DFT results

Formula, Space group, Case, Functional, Remark, Result, measured
W2MoS3Se3, Cm, "nanosheet, layer number N = 1", HSE06@PBE, doubtful, electron affinity (EA) 3.4 eV, -
hexagonal tantalum diboride, -, "Hf incorporated on the Ta sublattice (Hf_Ta), +0.75% biaxial strain in the (0001) plane, 1/8 doping", PBEsol, -, density of states within about 0.4 eV of the Fermi energy 0.311 states/eV per atom, -
SrCdF4, R-3m, "(11-20) surface, 4.0 Å film", PBEsol, -, ionization potential 7.1 eV, -
SrCdSbF, P4/nmm, -, PBEsol, without LO-TO splitting, highest optical phonon frequency at Γ 234 1/cm, -
NaCl-type yttrium monosulfide (001) surface, -, d_slab = 13.8 Å, r2SCAN+rVV10, -, calculated band gap 0.0 eV, "bulk YS (Fm-3m): band gap 0 eV (a metal, no gap)"
wurtzite cadmium sulfide (11-20) surface, P63mc, d_slab = 4.1 Å, HSE06@PBE, -, ionization potential 6.8 eV, CdS (P63mc): ionisation energy 7.21 eV
SnMgTiTe4, R3m, -, LDA, -, density of states within about 0.2 eV of the Fermi energy 0.537 states/eV per atom; degree of spin polarisation around E_F 51.44 %; largest single-site spin moment (m_max) 0.403 Bohr magnetons, -
Si4Ge3Sn, R3m, "Bi incorporated on the Sn sublattice (Bi_Sn), 1 out of 4", PBE, -, substitutional energy 0.9 eV, -
Sb2SeTe2, R3m, "nanosheet, thickness of 3 layers", LAK, doubtful, electron affinity (EA) 3.8 eV, -
BaMgSi, P4/nmm, -, PET-OMAD-S (machine-learned potential), -, average volume per atom 27 Å³ per atom, volume 27.88 Å³/atom (diffraction)
NaBiF6 (sodium hexafluorobismuthate), Fm-3m, "neutral native Bi interstitial (Bi_i), 32-atom supercell", HSE06, doubtful, net spin magnetisation per cell 1 Bohr magnetons, -
cubic aluminum arsenide (110) surface, -, d_slab = 10.0 Å, r2SCAN, -, γ_surf 0.9 J m⁻², -